* Fe5Co4Pd (space group P4/mmm), +2% biaxial strain in (001), no Poisson relaxation: GGA-PBE net magnetization 2.2 μB per atom
* Fe8PtNi3 (space group P-3m1), uniaxially strained by +1.5% along [0001]: SCAN net magnetization 2.1 μB per atom
* europium(II) hydride (space group Pnma), +1.5% (001) biaxial strain: GGA-PBEsol net magnetization 2.3 μB per atom
* Li2Fe3TeO8 (space group P63mc), at 4.5 GPa: GGA-PBEsol net magnetization 0.8 μB per atom
* L10 iron palladium (space group P4/mmm), under 10 GPa pressure: GGA-PBEsol net magnetization 1.6 μB per atom; vs lab value: FePd (disordered fcc, Fm-3m) at ambient pressure: saturation moment per atom 1.5 μB (298 K, atomically disordered)
* Fe5Co3B4 (space group Cm), -2.4% biaxial strain in the (010) plane, other dimensions held: DFT-LDA (remark: doubtful) net magnetization 0.7 μB per atom
* LaMnPO (space group P4/nmm), at 4 GPa: HSE net magnetization 0.0 μB per atom
* GdYBi2 (space group R-3m): GGA-PBEsol net magnetization 1.7 μB per atom
* CaFeF4 (space group I4/mcm), -1.2% biaxial strain in the (001) plane: GGA-PBEsol net magnetization 0.7 μB per atom
* Y2NiBiO7 (space group Imma): r²SCAN net magnetization 0.1 μB per atom
* cobalt monoxide (space group R3m), -2% (0001) biaxial strain: PBE+U net magnetization 0.0 μB per atom
* VSSe, sheet, biaxially strained in plane by +1%: HSE net magnetization 0.3 μB per atom
* ordered ReSe0.5Te1.5 (space group P3m1): PBE+D3(BJ) net magnetization 0.2 μB per atom
* L12 trinickel aluminide, +2.4% axial strain along [001] at fixed cross-section: GGA-PBE net magnetization 0.2 μB per atom; vs lab value: unstrained Ni3Al (Pm-3m): net moment 0.0563 μB/atom (at a low temperature)
* FeNiB2 (space group Amm2), +2.4% axial strain along [010] at fixed cross-section: DFT-LDA net magnetization 0.1 μB per atom
* Cs2BiVO4 (space group C2): GGA-PBE net magnetization 0.2 μB per atom
* SrFeNO2 (space group P4/mmm), under 7.5 GPa pressure: GGA-PBEsol net magnetization 0.4 μB per atom
* Na2FeO3 (space group Cmc21), +1% biaxial strain in the (001) plane, other dimensions held: revTPSS net magnetization 0.0 μB per atom
* Al5Co2MnPtCu (space group Pm): DFT-LDA net magnetization 0.2 μB per atom
* Co2HfWO8 (space group Amm2): r2SCAN+rVV10 (remark: not the ground state) net magnetization 0.7 μB per atom
* sodium ferrite (space group C2/m): TPSS net magnetization 0.0 μB per atom; vs lab value: NaFeO2 (R-3m): saturation moment per atom 1.25 μB (in a saturating field, pulsed-field magnetization to 25 T)
* SrY2CoO5 (space group Immm), spins ferromagnetic: HSE net magnetization 0.3 μB per atom
* CsCl-type TmCd: RPBE net magnetization 0.8 μB per atom
* CaCu5-type LaCo5, -2% (0001) biaxial strain: GGA-PBEsol net magnetization 1.1 μB per atom; vs lab value: unstrained LaCo5 (CaCu5 type, P6/mmm): saturation moment per atom 1.18 μB (4.2 K)
* manganese gallium nitride (space group P4/mmm), at the lattice parameters of Mn3NiN: GGA-PBEsol net magnetization 0.0 μB per atom
* NbMn2 (space group P6_3/mmc), in the ferromagnetic phase: GGA-PBE net magnetization 0.2 μB per atom
* Li4Mn3O8 (space group R-3m): r²SCAN net magnetization 0.6 μB per atom
* B2 CoFe (space group Pm-3m), under 4.5 GPa pressure: GGA-PBEsol net magnetization 2.2 μB per atom; vs lab value: Fe0.5Co0.5 (Pm-3m) at ambient pressure: saturation moment per atom 2.42 μB (magnetization)
* CoRhAl (space group Pmmm): GGA-PBEsol net magnetization 0.7 μB per atom
* Gd5NiBi3 (space group P6_3/mcm): PBE+U net magnetization 4.2 μB per atom
* Fe7O8 (space group R-3m), -3% uniaxial strain along [0001]: r²SCAN net magnetization 0.3 μB per atom
* ZrMo3Fe3Ge6 (space group Cmm2), under +2.4% shear between [010] and [100]: GGA-PBE (remark: not the ground state) net magnetization 0.5 μB per atom